Simulation summary

formula	symmetry	method	result	experiment
Ni2Mo3O8	P63mc	HSE	magnitude of the largest Ni magnetic moment within atomic spheres 1.71 μB	ordered moment 1.1 μB (hexagonal, polar honeycomb M2Mo3O8 type, single crystal, for Ni, 2 K, single-crystal neutron diffraction)
K3TlFe2Cl9	Cm	HSE	magnitude of the largest Fe magnetic moment within atomic spheres 4.07 μB; magnitude of the largest Cl magnetic moment within atomic spheres 0.11 μB	-
K2MgFeCl6	C2/m	HSE	magnitude of the largest Fe magnetic moment within atomic spheres 3.61 μB	-
CrTiO4	P2/c	HSE	magnitude of the largest Cr magnetic moment within atomic spheres 1.71 μB	-
CaMnBr4	C2/m	HSE	magnitude of the largest Mn magnetic moment within atomic spheres 4.58 μB	-
Sr3TaO6	C2/m	HSE	magnitude of the largest O magnetic moment within atomic spheres 0.29 μB	-
Ba2CoPtO6	P-3m1	HSE	magnitude of the largest Co magnetic moment within atomic spheres 1.04 μB	-
Ag3(O2)F2	C2/m	HSE	magnitude of the largest O magnetic moment within atomic spheres 0.29 μB	-
CuO	P42/mmc	HSE	magnitude of the largest Cu magnetic moment within atomic spheres 0.71 μB	CuO (C2/c): ordered moment 0.65 μB (for Cu)
Ag6InF12	R-3	HSE	magnitude of the largest Ag magnetic moment within atomic spheres 0.33 μB; magnitude of the largest F magnetic moment within atomic spheres 0.13 μB	-
NiSnBr6	P-31c	HSE	magnitude of the largest Ni magnetic moment within atomic spheres 1.64 μB	-
ferrobustamite (Ca5FeSi6O18)	-	HSE	magnitude of the largest Fe magnetic moment within atomic spheres 3.52 μB	-
HfVI6	P-31m	HSE	magnitude of the largest V magnetic moment within atomic spheres 2.60 μB	-
Cs2BaCo2O6	C2/m	HSE	magnitude of the largest Co magnetic moment within atomic spheres 2.04 μB; magnitude of the largest O magnetic moment within atomic spheres 0.24 μB	-
CsNiO2	C2/c	HSE	magnitude of the largest Ni magnetic moment within atomic spheres 0.80 μB; magnitude of the largest O magnetic moment within atomic spheres 0.13 μB	-
SrFe2O4	P21/c	HSE	magnitude of the largest Fe magnetic moment within atomic spheres 3.73 μB	-
K4OsO4	C2/m	HSE	magnitude of the largest Os magnetic moment within atomic spheres 0.84 μB; magnitude of the largest O magnetic moment within atomic spheres 0.14 μB	-
Ce4CO3	R-3m	HSE	magnitude of the largest Ce magnetic moment within atomic spheres 0.94 μB	-
Ca2CrWO6	P-1	HSE	magnitude of the largest Cr magnetic moment within atomic spheres 2.37 μB; magnitude of the largest W magnetic moment within atomic spheres 0.40 μB	Ca2CrWO6 (P21/c): ordered moment -0.22 μB (powder, for W, XMCD sum rules)
Ba2InZrO6	P4/mmm	HSE	magnitude of the largest O magnetic moment within atomic spheres 0.27 μB	-
RbLaCuO3	C2/m	HSE	magnitude of the largest Cu magnetic moment within atomic spheres 0.63 μB	-
Rb4VF6	R-3c	HSE	magnitude of the largest V magnetic moment within atomic spheres 2.29 μB	-
Ba3NiSb2O9	P-3m1	HSE	magnitude of the largest Ni magnetic moment within atomic spheres 1.74 μB	-
Rb3MoF8	Cmc21	HSE	magnitude of the largest Mo magnetic moment within atomic spheres 0.56 μB	-